Formula & Space group & System & Theory & Remark & Result & observed \\
\hline
trigonal MgCdTe2 & P3m1, No. 156 & - & r2SCAN0 & - & calculated electronic band gap 3.15 eV & - \\
rhombohedral PdNi & R-3m, No. 166 & -0.75% biaxial strain in the (0001) plane & MEAM (force field) & - & average volume per atom 13.1 Å3/atom & - \\
alpha-CaF2 & - & - & HSE06@PBE & - & calculated lowest direct bandgap 9.472 eV & smallest direct gap = 12.1 eV (far-UV reflectance) \\
cubic NdRh3C & Pm-3m, No. 221 & -0.75% biaxial strain in the (001) plane & revPBE & 4f levels left out & calculated electronic band gap 0.00 eV & - \\
monoclinic LaYTa2O8 & C2, No. 5 & - & SevenNet-0 (machine-learned potential) & - & Voigt–Reuss–Hill shear modulus 55.65 GPa; E_VRH 146.5 GPa & - \\
monoclinic TaIrO4 & P2_1/c, No. 14 & at 5 GPa & DFT-r2SCAN & - & effective mass of electrons 0.84 m0 & - \\
monoclinic Tl2SnTe3 & C2/m, No. 12 & +2.4% biaxial strain in the (001) plane, other dimensions held & rev-vdW-DF2 & - & mean nearest-neighbour distance 3.010 Å; shortest Te–X distance (X in the first shell) 2.766 Å; longest Te bond length in the first coordination shell 2.875 Å & - \\
SbAsV2O8 & P1 & - & WC & doubtful: it includes the strain energy of another functional's geometry & ΔH_f -1.82 eV atom⁻¹ & - \\
Fe2Co3Pt3 & R-3m & - & DFT-PBEsol & - & magnetic moment 1.51 μB per atom & - \\
monoclinic LaScTa2O8 & Cm, No. 8 & - & MACE-MPA-0+D3(BJ) (machine-learned potential) & - & ΔH_f -3.36 eV atom⁻¹ & - \\
trigonal CrMoN2 & P-3m1, No. 164 & +1% biaxial strain in the (10-10) plane, other dimensions held & DFT (LDA) & doubtful & density of electronic states g(E) within roughly 0.2 eV on either side of the Fermi level 0.701 states/eV per atom; mean Fermi velocity ⟨v_F⟩ 4.249 10⁵ m/s & - \\
Na2As2SnS6 & P-3 & - & DFT-PBEsol & - & elastic Debye temperature θ_D 264.2 K & - \\
cubic LiZnN & P-43m, No. 215 & - & PET-OMat-S (machine-learned potential) & - & Voigt–Reuss–Hill shear modulus 63.53 GPa; E_VRH 157.0 GPa; highest Γ-point phonon frequency of the simulation cell 517.5 cm^-1; energy difference ΔE with respect to the F-43m ordered configuration 71.19 meV atom⁻¹ & - \\
hexagonal YRu3Si2 & P6/mmm, No. 191 & -3% biaxial strain in the (0001) plane & r2SCAN+rVV10 & doubtful: the k-mesh, or the interpolation on it, may be too coarse & density of electronic states g(E) within roughly 0.2 eV on either side of the Fermi level 0.836 states/eV per atom & - \\
rhombohedral Mg6ZnSe7 & R-3m, No. 166 & - & PBEsol+D3(BJ) & doubtful: it includes the strain energy of another functional's geometry & ΔH_f -1.14 eV atom⁻¹ & - \\
PdCoNi & P-6m2 & - & MACE-MPA-0 (machine-learned potential) & without LO-TO splitting & highest optical phonon frequency at Γ 242 cm^-1 & - \\